Computed values

crystal	space group	system	functional	remark	bulk modulus B [GPa]	experiment
PbSi2Ge3	Cm, no. 8	-	PET-OMAD-S (machine-learned potential)	-	60	-
In	Fm-3m, no. 225	-	DFT-PBE	-	35	In (I4/mmm): bulk modulus 41.8 GPa (synchrotron powder X-ray diffraction to 56 GPa)
VHfTaC3	P3m1, no. 156	-	PET-OMAD-S (machine-learned potential)	-	276	-
BCT-ZnO	-	-	PET-OMat-S (machine-learned potential)	-	120	ZnO (hexagonal, P63mc): bulk modulus 143 GPa (polycrystal, 293 K)
CdZnO2	P3m1, no. 156	-	DFT-r2SCAN	-	120	-
Li8TiO6	P63cm, no. 185	-	PET-OMat-S (machine-learned potential)	-	72	-
Mn2Co2N	P4/mmm, no. 123	-	PET-OMat-S (machine-learned potential)	-	144	-
LuBiGa2O6	P-3m1, no. 164	-	SevenNet-l3i5 (machine-learned potential)	-	162	-
diamond cubic Si	-	-	MACE-MPA-0 (machine-learned potential)	-	86	bulk modulus 97.9 GPa (298 K, adiabatic, Voigt-Reuss-Hill average)
InAl2GaS6	Cm, no. 8	-	SevenNet-0 (machine-learned potential)	doubtful: it relaxed to a cell whose proportions differ from the given one's by over 8%	20	-
CeCuSnH	P-3m1, no. 164	-	SevenNet-l3i5+D3(BJ) (machine-learned potential)	-	85	-
Ga3AlAs3Sb	P3m1	-	GFN1-xTB (tight binding)	-	59	-
pyrite-type PtSb2	Pa-3, no. 205	-	MACE-MPA-0 (machine-learned potential)	-	93	-
AlB5N3As3	Cm, no. 8	-	GFN1-xTB (tight binding)	-	176	-
GeBiSbTe4	C2/m, no. 12	-	PET-OMat-S (machine-learned potential)	-	31	-
A-type Y2O3	P-3m1, no. 164	-	DFT-PBE	-	140	Y2O3 (Ia-3): bulk modulus 146 GPa (powder, equation of state)
KCuAs	P63/mmc	-	SevenNet-l3i5 (machine-learned potential)	-	32	-
Ga2Al2As3Sb	Pm, no. 6	-	MACE-MPA-0 (machine-learned potential)	-	64	-
PtIrNi2Si4	Pm, no. 6	-	SevenNet-0 (machine-learned potential)	-	155	-
Heusler VNi2Sn	Fm-3m	-	PET-OMat-S (machine-learned potential)	not the ground state	153	-
AuIn	P4/mmm, no. 123	input structure in space group P4/mmm	DFT-PBE	-	70	-
wurtzite InN	P63mc	-	DFT-PBE	-	120	bulk modulus 140 GPa (wurtzite, 300 K, adiabatic, derived from measured elastic constants)
Ga5Al3As2Sb6	Pm	-	PET-OMat-S+D3(BJ) (machine-learned potential)	-	54	-
Mg2PtLi	P63/mmc, no. 194	-	PET-OMAD-S (machine-learned potential)	-	64	-